First-principles data

LiBa23Sr6O30 (P1) / PBE0 (remark: the magnetic order is undecided) / largest atomic moment: 0.71 μB / magnetisation: 0.01 T
Ba2Sr2Ni7GaV8O32 (P1) / r2SCAN+U / largest atomic moment: 1.68 μB / magnetisation: 0.00 T
Cu3O4 (C2/m) / r2SCAN+U (remark: the magnetic order is undecided) / largest atomic moment: 0.37 μB / magnetisation: 0.16 T / size of the spin polarisation at Fermi level: 100 % / lead of parallel spins over the best other order: 1 meV per magnetic atom
CrTaO4 (chromium(III) tantalate) (P-42_1m) / DFT (r2SCAN) / largest atomic moment: 2.40 μB / magnetisation: 0.00 T / lead of parallel spins over the best other order: -12 meV per magnetic atom
Co2TaSbO6 (R3) / r2SCAN+U+rVV10 / largest atomic moment: 2.62 μB / magnetisation: 0.00 T / lead of parallel spins over the best other order: -2 meV per magnetic atom
Mn3Ni5 (Cmmm) / DFT (r2SCAN) / largest atomic moment: 3.59 μB / magnetisation: 0.75 T / size of the spin polarisation at Fermi level: 52 % / lead of parallel spins over the best other order: -23 meV per magnetic atom
K3NiS2 (R-3c) / r2SCANh (remark: the magnetic order is undecided) / largest atomic moment: 0.90 μB / magnetisation: 0.06 T / lead of parallel spins over the best other order: 0.0 meV per magnetic atom
MnCu5Sn2 (Amm2) / DFT (r2SCAN) / largest atomic moment: 3.83 μB / magnetisation: 0.00 T / size of the spin polarisation at Fermi level: 0.00 % / lead of parallel spins over the best other order: -30 meV per magnetic atom
Ba4Eu4Zn3PtO15 (P6_3mc) / DFT (r2SCAN) (remark: the magnetic order is undecided) / largest atomic moment: 6.04 μB / magnetisation: 0.71 T
NiRh3 (Pm-3m) / DFT (r2SCAN) / largest atomic moment: 1.04 μB / magnetisation: 0.59 T / size of the spin polarisation at Fermi level: 34 % / lead of parallel spins over the best other order: 46 meV per magnetic atom
Ni9SiTe2 (I4/mmm) / DFT (r2SCAN) (remark: the magnetic order is undecided) / largest atomic moment: 0.28 μB / magnetisation: 0.05 T / size of the spin polarisation at Fermi level: 10 % / lead of parallel spins over the best other order: 3 meV per magnetic atom
MoSn15Ge8Si7As (P1) / r2SCANh (remark: the magnetic order is undecided) / largest atomic moment: 1.88 μB / magnetisation: 0.00 T
TiTaO4 (P2/m) / r2SCAN+rVV10 (remark: the magnetic order is undecided) / largest atomic moment: 0.64 μB / magnetisation: 0.16 T
Co39Ni40 (I4/m) / DFT (r2SCAN) / largest atomic moment: 2.08 μB / magnetisation: 1.40 T / size of the spin polarisation at Fermi level: 59 % / lead of parallel spins over the best other order: 52 meV per magnetic atom
Ag6CuMn5F36 (P-1) / r2SCAN+U (remark: the magnetic order is undecided) / largest atomic moment: 2.50 μB / magnetisation: 0.19 T / size of the spin polarisation at Fermi level: 100 % / lead of parallel spins over the best other order: 3 meV per magnetic atom
BaFe2B2 (I4/mmm) / DFT (r2SCAN) (remark: the magnetic order is undecided) / largest atomic moment: 1.30 μB / magnetisation: 0.00 T / size of the spin polarisation at Fermi level: 0.00 % / lead of parallel spins over the best other order: -0.8 meV per magnetic atom
Sr5PbIr4O18 (P1) / DFT (r2SCAN) / largest atomic moment: 0.96 μB / magnetisation: 0.00 T / lead of parallel spins over the best other order: -100 meV per magnetic atom
NiAl2Te4 (R-3m) / r2SCAN+rVV10 / largest atomic moment: 1.17 μB / magnetisation: 0.00 T / lead of parallel spins over the best other order: -81 meV per magnetic atom
SrLa15Ni8O24F16 (P1) / r2SCAN+U (remark: the magnetic order is undecided) / largest atomic moment: 1.68 μB / magnetisation: 0.10 T / lead of parallel spins over the best other order: -13 meV per magnetic atom
Y6Ta5C11 (R-3m) / DFT (r2SCAN) (remark: the magnetic order is undecided) / largest atomic moment: 0.41 μB / magnetisation: 0.00 T / size of the spin polarisation at Fermi level: 0.00 % / lead of parallel spins over the best other order: -1 meV per magnetic atom
FeCuAl2 (Fm-3m) / DFT (r2SCAN) / largest atomic moment: 1.85 μB / magnetisation: 0.00 T / size of the spin polarisation at Fermi level: 0.00 % / lead of parallel spins over the best other order: -48 meV per magnetic atom
Cs15Ca16CrI16Br32 (Fmm2) / r2SCAN0 (remark: the magnetic order is undecided) / largest atomic moment: 4.10 μB / magnetisation: 0.02 T
cobalt blue (CoAl2O4) / r2SCAN+U / largest atomic moment: 2.50 μB / magnetisation: 0.00 T / lead of parallel spins over the best other order: -11 meV per magnetic atom [measured: ordered moment 1.9 μB (spinel, for Co, 3 K, neutron powder diffraction)]
KTa5Ru4Se2 (P4/mmm) / r2SCAN+rVV10 (remark: the magnetic order is undecided) / largest atomic moment: 0.15 μB / magnetisation: 0.01 T / size of the spin polarisation at Fermi level: 29 % / lead of parallel spins over the best other order: 0.0 meV per magnetic atom